CaCO3 (Cc): calculated and measured properties

Volume: calculated: r2SCAN meta-GGA 12.48 Å³/atom | experiment: 12.37 Å³/atom (diffraction)